Calculated properties

Crystal	Space group	Case	Functional	Remark	Result	measured
Cu2AsCl(11-20)	P3m1	6.6 Å thin film	r²SCAN	-	surface energy 0.07 J/m2	-
Ta2Hf3S3Se7	P3m1	-	LDA	-	density of states within about 0.4 eV of the Fermi level 0.348 states/eV per atom	-
ReZrSe4	-	In replacing Re in a sheet, 1-in-6 replacement	PET-OMat-S (machine-learned potential)	-	substitution energy 0.13 eV	-
ScSiSe3	-	Tl replacing Si in a sheet, 1-in-8 replacement	r²SCAN+D3(BJ)	-	ionization energy 5.95 eV	-
Y2Se3(001)	Fddd	6.0 Å thin film	LDA	-	electron affinity 3.56 eV	-
4Ha-TaSe2	-	-	HSE06+D3(BJ)	-	density of states within about 0.4 eV of the Fermi level 0.542 states/eV per atom	-
SnSr2O4	Cmce	Fe replacing Sn, 1-in-4 replacement	RS-DDH	-	theoretical widest gap near the Fermi level 2.544 eV; theoretical gap between filled and empty levels 2.544 eV; net spin moment of the cell 4 μB; largest spin moment on one atom 3.505 μB	undoped SnSr2O4 (Cmce): optical gap = 4.6 eV (roughly, at an unstated temperature, by optical absorption)
In2Cu2TeSeS2	P1	-	PBEsol	-	volume 23.6 Å³/atom	-
TaCr2MnO8	Cmmm	-	PBEsol	not the ground state	theoretical band gap 0.00 eV	-
GaCuIn2	P4/mmm	-	PET-OMAD-S (machine-learned potential)	doubtful: the cell and its end members may not have kept one structure	energy of mixing from In3Ga and Cu3Ga in the Pm-3m structure 183.9 meV/atom	-
TaCl4	C2/m	neutral Cl vacancy (site 1 of 3), 40 atoms/cell	HSE06+D3(BJ)	-	theoretical gap between filled and empty levels 1.069 eV; net spin moment of the cell 1 μB; largest spin moment on one atom 0.254 μB	-
TaHfSe3Te	P3m1	-	r²SCAN+D3(BJ)	-	density of states within about 0.4 eV of the Fermi level 0.354 states/eV per atom	-